Simulation summary

DFT (LDA) gives Rb2HfBr6 (I4/m) a volume per atom of 30.4 Å3/atom.

DFT-r2SCAN predicts that monoclinic ZrTiVSi6 (Cm, #8) has a volume per atom of 14.4 Å3/atom.

DFT-PBEsol predicts that TiCu2Ga (F-43m) has a volume per atom of 13.2 Å3/atom.

DFT-r2SCAN gives AuAlSiSe4 (I-4) a volume per atom of 24.2 Å3/atom.

r2SCAN+D3(BJ)-ATM predicts that trigonal CsAg2ScP2O8 (P-3m1, #164) has a volume per atom of 13.6 Å3/atom.

DFT-HSE06 predicts that tetragonal Na2SrSiO4 (I-42m, #121) has a volume per atom of 13.2 Å3/atom.

DFT-PBEsol gives trigonal SrMn2Sb2 (P-3m1, #164) (+2% biaxial strain in the (0001) plane) (remark: not the ground state) a volume per atom of 25.5 Å3/atom.

DFT-PBEsol predicts that triclinic Cu2TlAlS3Se (P1, #1) has a volume per atom of 20.6 Å3/atom.

DFT (LDA) gives orthorhombic ordered CdSnS0.5SeTe0.5 (Pmm2, #25) a volume per atom of 24.3 Å3/atom.

DFT-r2SCAN predicts that MgPb3SnSe5 (R3m) has a volume per atom of 27.3 Å3/atom.

WC gives rhombohedral CaMgZnWO6 (R3, #146) a volume per atom of 11.5 Å3/atom.

WC predicts that Zn2HgSe2Te (Cm) has a volume per atom of 26.1 Å3/atom.

DFT-PBEsol predicts that Al3BNP3 (Cm) (at 4 GPa) has a volume per atom of 15.0 Å3/atom.

AM05 predicts that rhombohedral Y2Co3Al (R-3m, #166) has a volume per atom of 15.4 Å3/atom.

r2SCAN+rVV10 gives cubic MgHfIr2 (Fm-3m, #225) a volume per atom of 15.8 Å3/atom.

DFT-r2SCAN gives hexagonal tungsten carbide a volume per atom of 10.4 Å3/atom. In experiments on it, the volume is 10.38 Å³/atom (diffraction).

DFT-PBEsol gives trigonal RbNaCdF6 (P312, #149) a volume per atom of 19.0 Å3/atom.

DFT (LDA) gives Sc2TeS (P63/mmc) (-3.6% biaxial strain in the (0001) plane) a volume per atom of 18.7 Å3/atom.

DFT-PBEsol gives monoclinic V2Cu (P21/m, #11) a volume per atom of 12.4 Å3/atom.

DFT-PBEsol gives hexagonal molybdenum dinitride (MoN2) (P63/mmc, #194) (-1.2% uniaxial strain along [11-20]) a volume per atom of 9.2 Å3/atom.

PET-MAD-S 1.6 (machine-learned potential) gives MgTaPt2 (P4/mmm) a volume per atom of 15.8 Å3/atom.

DFT-HSE06 gives triclinic AlPS2Se2 (P1, #1) a volume per atom of 25.0 Å3/atom.

DFT-PBEsol predicts that rhombohedral CdTlAsSe (R3m, #160) has a volume per atom of 29.3 Å3/atom.

DFT-PBEsol predicts that monoclinic ScBiO3 (C2/m, #12) has a volume per atom of 14.1 Å3/atom. In the lab, ScBiO3 (C2) shows a volume of 13.73 Å³/atom (diffraction).

DFT (LDA) predicts that orthorhombic Ti2NbAl3 (Cmmm, #65) has a volume per atom of 15.5 Å3/atom.

r2SCAN+rVV10 gives rhombohedral ordered Ga1.5Al0.5NP (R3m, #160) a volume per atom of 15.5 Å3/atom.

HSE06+D3 predicts that α-krypton difluoride (at 2 GPa) has a volume per atom of 17.3 Å3/atom.

SevenNet-0 (machine-learned potential) predicts that tetragonal Sc2RuNi (P4/mmm, #123) (at 20 GPa) has a volume per atom of 14.5 Å3/atom.

DFT-PBEsol gives MgHg2Se2Te (Imm2) a volume per atom of 29.9 Å3/atom.

PET-OMAD-S (machine-learned potential) predicts that cubic double perovskite barium magnesium tungstate has a volume per atom of 13.2 Å3/atom. Experimentally, it has a volume of 13.32 Å³/atom (diffraction).

DFT-HSE06 gives tetragonal ZrRuPdGa (I-4m2, #119) a volume per atom of 15.7 Å3/atom.

DFT-r2SCAN gives tetragonal HfAl2Si (I4/mmm, #139) a volume per atom of 16.2 Å3/atom.